Computed values

| crystal | symmetry | theory | result | measured |
|---|---|---|---|---|
| Mn3Ni | P-4m2, tetragonal | r²SCAN | energy lowering from the most stable collinear to a non-collinear spin structure 20.8 meV per magnetic atom; frozen-geometry noncollinear (NCL) energy gain 28.6 meV per magnetic atom; energy gain of noncoplanar order over the lowest coplanar or collinear state 0.0 meV per magnetic atom; energy gain of the lowest magnetic state found (collinear or noncollinear) over the trial's own order 23.2 meV per magnetic atom; spin-spin angle θij of the nearest noncollinear pair 120 degrees; net magnetic moment per magnetic atom with unconstrained spin directions 0.00 Bohr magnetons | - |
| NaFe2Cl8 | C2/m | r²SCAN+U+rVV10 | maximum local moment m_max 3.83 Bohr magnetons; magnetic polarization J 0.00 T; min(E_non-FM) − EFM -4 meV per magnetic atom | - |
| N4NbSi2(0001) surface | P63/mmc, hexagonal | r²SCAN | VBM depth below vacuum 5.85 eV | - |
| LiFeSi2O6 | I-42d | r²SCAN+U | cell volume per atom 12.6 Å3/atom | LiFeSi2O6 (C2/c): volume = 10.40 Å³/atom (diffraction) |